Computed values

With HSE, we obtain for ordered Cd0.25Zn0.75Se (P3m1) (on the lattice of CdZn3S4) a calculated electronic band gap of 2.37 eV. Experimentally, Cd0.25Zn0.75Se (alloy, F-43m) has a band gap of 2.46 eV (film, 15 K, photoluminescence).
With HSE, we obtain for TiSiO4 (P6_3mc) a calculated electronic band gap of 5.94 eV.